First-principles data

Task: estimate the GGA-PBEsol result for cubic BaFI (F-43m).
Answer: lowest zone-center optical phonon frequency (negative if imaginary) -66.23 cm-1

Task: estimate the optB88-vdW result for trigonal ordered Sc0.5Ga0.5N (P3m1).
Answer: formation energy -1.18 eV/atom

Task: estimate the PBE+SOC result for tetragonal AlRh2 (I4/mmm).
Answer: DOS near EF (about ±0.2 eV) 1.155 states/eV per atom and ⟨vF⟩ 2.863 10⁵ m/s

Task: estimate the GGA-PBE result for antifluorite Li2O ((001) biaxial strain, ε = +2.4%) (remark: without LO-TO splitting).
Answer: highest phonon wavenumber at q = 0 (without LO–TO splitting) 519 cm-1
As measured, unstrained Li2O (antifluorite, Fm-3m) has a highest zone-centre phonon of 520 cm⁻¹ (powder, Raman spectroscopy).

Task: estimate the Tersoff (force field) result for monoclinic ordered Ge0.75Si0.25 (C2/m) ((001) biaxial strain, ε = -3%).
Answer: V/N 21.0 Å³ per atom

Q: What does SCAN give for monoclinic Ge2Bi2STe4 (Cm) (remark: doubtful: it includes the strain energy of another functional's geometry)?
A: The formation energy is -0.04 eV/atom.

Task: estimate the GGA-PBE result for tetragonal LaInScAlO6 (I-4).
Answer: me* 0.49 mₑ

Task: estimate the r²SCAN result for rhombohedral CuZnSn2O6 (R3) (at 16 GPa).
Answer: electronic density of states at the Fermi level N(EF) 0.477 states/eV per atom, DOS spin polarization near EF -100 % and maximum atom-resolved spin moment 0.691 Bohr magnetons